La3CrC3 (Cmcm) by r2SCAN => mean atomic volume 18.9 Å³ per atom
Ba2AuIn (P4/mmm) by r2SCAN => mean atomic volume 35.4 Å³ per atom
La6Ni2Ir (P21/c) by r2SCAN => mean atomic volume 30.2 Å³ per atom
ZrNb2Mo2 (Cmcm) by r2SCAN => mean atomic volume 17.8 Å³ per atom
CaV3(P2O7)2 (P21/c) by r²SCAN+U => mean atomic volume 11.6 Å³ per atom
ZrCuAg (P-6m2) by r2SCAN => mean atomic volume 16.9 Å³ per atom
Ti2FeIr (P4/mmm) by r2SCAN => mean atomic volume 14.3 Å³ per atom
ordered W0.2Mo0.8 (C2/m) by r2SCAN => mean atomic volume 15.7 Å³ per atom
NiPdCuZn (F-43m) by r2SCAN => mean atomic volume 12.4 Å³ per atom
Ba4Sn3VO12 (I4/mmm) by r²SCAN+U => mean atomic volume 13.7 Å³ per atom
C14H9IN2 (P-1) by r²SCAN+rVV10 => mean atomic volume 11.1 Å³ per atom
C12H10O16Tb2 (P-1) by r²SCAN+rVV10 => mean atomic volume 9.9 Å³ per atom; vs measured: volume 10.27 Å³/atom (293 K, diffraction)
CaIrCuGe2 (I-4m2) by r2SCAN => mean atomic volume 17.7 Å³ per atom
Ra2CmRuO6 (Fm-3m) by r2SCAN => mean atomic volume 15.5 Å³ per atom
CaSiN2 (I-42d) by r2SCAN => mean atomic volume 12.0 Å³ per atom; vs measured: CaSiN2 (Pbca): volume 12.11 Å³/atom (150 K, diffraction)
(C10H10N2I)(PF6) (C2/m) by r²SCAN+rVV10 => mean atomic volume 11.6 Å³ per atom; vs measured: volume 12.15 Å³/atom (100 K, diffraction)
Cs3RbCd2Cl8 (P-3m1) by r²SCAN+rVV10 => mean atomic volume 36.2 Å³ per atom
Ca2AlNbO6 (C2/m) by r2SCAN => mean atomic volume 11.1 Å³ per atom
Sc2TlP (R-3m) by r2SCAN => mean atomic volume 22.0 Å³ per atom
YScCSe (P63mc) by r2SCAN => mean atomic volume 18.3 Å³ per atom
CaSn2 (Cmmm) by r2SCAN => mean atomic volume 27.1 Å³ per atom
Fr2ThF7 (C2/c) by r2SCAN => mean atomic volume 20.1 Å³ per atom
RbCuMgSe2 (Cmme) by r²SCAN+rVV10 => mean atomic volume 26.4 Å³ per atom
PrNiO3 (Pnma) by r²SCAN+U => mean atomic volume 11.2 Å³ per atom; vs measured: volume 11.12 Å³/atom (diffraction)
Fe2(CO3)3 (R3) by r²SCAN+U => mean atomic volume 11.9 Å³ per atom
PbEuI4 (C2/m) by r²SCAN+rVV10 => mean atomic volume 43.0 Å³ per atom
Sr8CoMn2N8 (C2/m) by r2SCAN => mean atomic volume 18.7 Å³ per atom
Mg5Ag2In (I4/mcm) by r2SCAN => mean atomic volume 21.0 Å³ per atom
NaCaPaS4 (Imma) by r²SCAN+rVV10 => mean atomic volume 27.1 Å³ per atom
Y2MgAu3Zn4 (P-4m2) by r2SCAN => mean atomic volume 19.3 Å³ per atom
Mo2Co5Ir (Amm2) by r2SCAN => mean atomic volume 12.1 Å³ per atom
C10H10Br2N2O3 (P-1) by r²SCAN+rVV10 => mean atomic volume 10.7 Å³ per atom